Simulation summary

PBE run on Nb2ZrC (P63/mmc) finished: mean atomic volume = 16.4 A^3/atom
RPBE run on silver subfluoride (Ag₂F) (P-3m1) finished: mean atomic volume = 16.6 A^3/atom; vs measured: volume = 14.56 Å³/atom (diffraction)
SevenNet-l3i5+D3(BJ) (machine-learned potential) run on InGaN2 (P-4m2), +2% biaxial strain in the (110) plane finished: mean atomic volume = 13.7 A^3/atom
optB86b-vdW run on face-centered cubic Li, +2.4% (110) biaxial strain finished: mean atomic volume = 21.2 A^3/atom; vs measured: unstrained Li (Fm-3m): volume = 21.35 Å³/atom (diffraction)
PET-OMAD-S (machine-learned potential) run on SrFI (P4/nmm) finished: mean atomic volume = 26.3 A^3/atom
LDA run on HfTi3B8 (P6/mmm) finished: mean atomic volume = 8.6 A^3/atom
r²SCAN run on C15 Rh₂Sr finished: mean atomic volume = 18.9 A^3/atom
r²SCAN run on cubic Laves phase CaIr₂ finished: mean atomic volume = 17.8 A^3/atom